{"formula": "cubic K2SiF6", "sg": "#225", "case": "+3% biaxial strain parallel to (001), zero out-of-plane strain", "xc": "B3LYP", "computed band gap [eV]": 9.25, "measured": "unstrained K2SiF6 (Fm-3m): optical gap = 9.6 eV (powder, 7.3 K, exciton peak in synchrotron VUV luminescence excitation spectrum)"}
{"formula": "TiSeTe", "case": "two-dimensional (2D) nanosheet", "xc": "LDA (VWN)", "density of states within about 0.2 eV of the Fermi level [states/eV per atom]": 0.440}
{"formula": "WNbS2Te2", "sg": "P-6m2", "xc": "PBE+D3(BJ)", "density of states within about 0.2 eV of the Fermi level [states/eV per atom]": 0.667}
{"formula": "orthorhombic Sr2Mn2O5 (strontium manganese oxide)", "sg": "#55", "case": "biaxial ε_∥ = -1.5%, (010) plane", "xc": "PBEsol", "remark": "not the ground state", "largest spin moment on one atom [μB]": 3.429, "energy relative to the unstrained cell [meV/atom]": 4.422, "mean in-plane stress, positive in tension [GPa]": -3.772, "measured": "Sr2Mn2O5 (Pbam): ordered moment = 3.44 μB (for Mn, at 20 K, by neutron diffraction, on a powder)"}